DFT results

1. GeSeS [P2/m], lattice fixed to that of SiSeS: rVV10 density of states within about 0.2 eV of the Fermi level 0.229 states/eV per atom
2. PbSnTe2 [R3m], +2.4% uniaxial strain along [1-100], other dimensions held: r2SCAN (remark: without LO-TO splitting) highest zone-center phonon 136 cm⁻¹; vs experiment: unstrained Pb0.5Sn0.5Te (alloy, cubic rocksalt, Fm-3m): highest zone-centre phonon 41.13 cm⁻¹ (300 K, inelastic neutron scattering)
3. BaSr3Mg2As4 [Cm]: HSE06 calculated smallest direct gap 1.692 eV
4. HgZnSeTe [R3m]: PBEsol+D3(BJ) formation energy -0.15 eV per atom
5. Rh3CuAl2 [P4/mmm]: r2SCAN volume 13.0 Å³ per atom
6. MoTaN [P4/nmm]: HSE06 density of states within about 0.2 eV of the Fermi level 0.307 states/eV per atom
7. In3Ga3N5As [P3m1]: r2SCAN density 6.390 g/cm³, mean distance to the nearest neighbour 2.065 Å, lattice constant a 3.272 Å, lattice constant c 19.58 Å, mean distance from the N site to its 4 nearest neighbours 2.032 Å
8. Mg3RhAg2 [P4/mmm]: PET-MAD-S 1.6 (machine-learned potential) formation energy -0.35 eV per atom
9. IrGa2 [Immm]: PBEsol density of states within about 0.2 eV of the Fermi level 0.240 states/eV per atom, mean Fermi velocity 6.905 10⁵ m/s, shear modulus (Hill average) 92.74 GPa, Young's modulus (Hill average) 239.1 GPa, Drude plasma energy (mean over directions) 4.962 eV, resistivity times mean free path, ρλ (mean over directions) 16.18 10⁻¹⁶ Ω m²
10. RbInO2 [R3m]: HSE06 electron effective mass 0.30 electron masses
11. Ba2Pt [R-3m]: PBEsol calculated band gap 0.00 eV
12. Ta3MoN2 [P3m1]: optPBE-vdW density of states within about 0.2 eV of the Fermi level 0.531 states/eV per atom
13. rutile SnO2 [P42/mnm], +1.6% uniaxial strain along [110], other dimensions held: HISS lowest optical phonon at the zone centre (negative if imaginary) 150.1 cm⁻¹
14. CaSiN2 [I-42d]: PBEsol (remark: without LO-TO splitting) highest zone-center phonon 896 cm⁻¹
15. KPbSb [P6_3mc]: PBEsol (remark: doubtful) static dielectric constant 16.4
16. ScAgGa [P-6m2]: HSE06 (remark: without LO-TO splitting) highest zone-center phonon 211 cm⁻¹
17. LiNbO2 [P63/mmc]: AM05 calculated smallest direct gap 1.618 eV
18. TaMoIr2 [Pmmm]: MACE-MPA-0 (machine-learned potential) volume 15.6 Å³ per atom
19. CaAl2P2 [R-3m]: PBEsol (remark: without LO-TO splitting) highest zone-center phonon 442 cm⁻¹
20. Sn3HgPb2S6 [P-31m]: HISS+SOC density of states within about 0.4 eV of the Fermi level 0.101 states/eV per atom
21. CdZnAl3InO8 [Cm]: r²SCAN+rVV10 (remark: doubtful) hole mass (harmonic mean over directions) 1.578 m_e
22. Cu3MoN4 [Pmn21]: PBEsol (remark: without LO-TO splitting) highest zone-center phonon 775 cm⁻¹
23. CuAl2Se4 [I-42m]: PET-OMAD-S (machine-learned potential) (remark: without LO-TO splitting) highest zone-center phonon 388 cm⁻¹
24. L12 Cu3Al: rSCAN (remark: doubtful: it includes the strain energy of another functional's geometry) formation energy -0.18 eV per atom; vs experiment: Cu3Al (phase not stated): formation enthalpy -16.8 kcal/mol (298 K)
25. Ca2ZnSn [P4/mmm]: r2SCAN lattice constant a 5.232 Å, lattice constant c 3.867 Å, density 4.146 g/cm³, mean distance to the nearest neighbour 3.253 Å
26. V2Ru2PtAu3 [Fmmm]: PBEsol bulk modulus 236 GPa
27. TaVCu6Zn4 [I4/mmm], at 15 GPa: SOGGA volume 11.6 Å³ per atom
28. ordered Ge0.25Si0.75 [P-4m2], +3% [100]/[001] shear strain: GFN1-xTB (tight binding) energy relative to the unstrained cell 3.331 meV/atom, shear stress 1.569 GPa
29. CdIn2SnO6 [R-3]: PBEsol bulk modulus 133 GPa
30. CuAlBi [P6_3mc]: PET-OMAD-S (machine-learned potential) lowest optical phonon at the zone centre (negative if imaginary) 23.83 cm⁻¹
31. cubic BN, +4.5% [110]/[001] shear strain: PBEsol energy relative to the unstrained cell 16.92 meV/atom, shear stress 20.49 GPa
32. Zr3Se2 [I4/mmm]: BEEF-vdW elastic constant C33 35.84 GPa, elastic constant C44 24.39 GPa, Poisson's ratio (Hill average) 0.200